Calculated properties

Formula	Space group	Case	observed	Theory	Remark	Result
Bi₃SbSe₃Te₃	-	two-dimensional crystal	-	PBE+D3	-	computed largest eigenvalue gap in the neighborhood of the Fermi level 0.897 eV; computed highest occupied to lowest unoccupied eigenvalue gap 0.897 eV
rhombohedral ordered Hg₀.₅Zn₀.₅Te(112̄0)	#160	6.7 Å thick	-	r2SCAN+D4	-	electron affinity 3.9 eV
orthorhombic KCdCl₃ (potassium trichlorocadmate)	#62	(010) slab, 8.1 Å thick	-	DFT (PBE)	-	average nearest-neighbor distance ⟨dNN⟩ 2.613 Å; film thickness (nucleus to nucleus) 7.356 Å; smallest interatomic separation 2.416 Å
nevskite (bismuth monoselenide)	-	selenium-site nitrogen (site 1 of 3), 1-in-18 replacement	-	B3LYP	doubtful	total spin magnetic moment of the cell 0.000 μ_B; maximum atom-resolved spin moment 0.000 μ_B
rhombohedral HfNbV₄	#166	-	-	PW91	doubtful	N(E) within ~0.4 eV of EF 1.478 states/eV per atom
ilmenite-type magnesium metatitanate	-	oxygen-site phosphorus, 8.33% P substitution	-	DFT (PBEsol)	-	total spin magnetic moment of the cell 1 μ_B; maximum atom-resolved spin moment 0.401 μ_B
orthorhombic AlSb (aluminium antimonide)	#63	(100) slab, 5.5 Å thick	bulk AlSb (F-43m): smallest direct gap = 2.2 eV (Gamma-point gap)	r2SCAN meta-GGA	-	computed minimum direct band gap 0.721 eV
Cd2Zn3S4Se	Cm	-	-	DFT (PBEsol)	-	computed largest eigenvalue gap in the neighborhood of the Fermi level 0.587 eV; computed highest occupied to lowest unoccupied eigenvalue gap 0.587 eV
rhombohedral AgSnTeSe(112̄0)	#160	6.3 Å thick	-	DFT (PBE)	-	surface energy per unit area 0.3 J/m^2
cubic PaSO(110)	#216	8.4 Å thick	-	DFT (PBEsol)	-	N(E) within ~0.2 eV of EF 1.967 states/eV per atom
tetragonal ordered PbSe₀.₅S₀.₅	#123	-	-	r2SCAN meta-GGA	-	incompressibility 56 GPa
sinoite (disilicon dinitride oxide)	-	(010) slab, 8.3 Å thick	-	HSE06 hybrid DFT	-	computed minimum direct band gap 4.473 eV
SnSe (tin(II) selenide)	-	film, in (001) orientation,, ~12 Å thick, outermost Se replaced by Te	-	rev-vdW-DF2	doubtful	vacuum work function 4.0 eV
orthorhombic ordered Ge₀.₁₂₅Si₀.₈₇₅	#35	-	-	DFT (PBEsol)	doubtful: the gap is so narrow that the bands may be crossed or inverted	computed minimum direct band gap 0.309 eV
orthorhombic Zn₃S₂Se(100)	#44	5.7 Å thick	-	DFT-LDA	-	average nearest-neighbor distance ⟨dNN⟩ 2.261 Å; film thickness (nucleus to nucleus) 4.226 Å; smallest interatomic separation 2.219 Å
monoclinic Ta₂NbVO₁₀	#6	-	-	r2SCAN meta-GGA	doubtful	cell volume per atom 12 A^3/atom
Sn2Si3Ge5	Cm	-	-	DFT (PBE)	-	a-axis length 7.157 Å; b-axis length 4.133 Å; c 17.11 Å
half-Heusler MnPtSb	-	-	saturation moment per atom = 1.36 μB (polycrystal, 100 K, magnetometry)	DFT (PBE)	-	net magnetization 1.3 μB/atom
tetragonal Fe₂PtNi₉	#123	-	-	TPSS	doubtful: it includes the strain energy of another functional's geometry	ΔHf -0.1 eV/atom
hexagonal Hg₃AsSe₄I	#186	two-dimensional crystal, 2-layer	-	DFT-LDA	-	computed minimum direct band gap 1.159 eV
monoclinic Hf₃SSe₂Te₃	#8	two-dimensional crystal, layer count 1	-	PBE+D3(BJ)	-	computed bandgap 0.0 eV
monoclinic ordered Ta₀.₇₅Nb₀.₂₅P	#5	-	-	PET-OMAD-S (machine-learned potential)	-	cell volume per atom 15 A^3/atom
spinel MgRh₂O₄	-	magnesium-site antimony, 1-in-4 replacement	-	LAK	doubtful: it includes the strain energy of another functional's geometry	substitutional energy 5.8 eV
monoclinic SnPt₂Se₆	#12	-	-	vdW-DF-cx	doubtful: the average over energy may be far from the value at the Fermi level itself, and can even change the other way	N(E) within ~0.4 eV of EF 0.067 states/eV per atom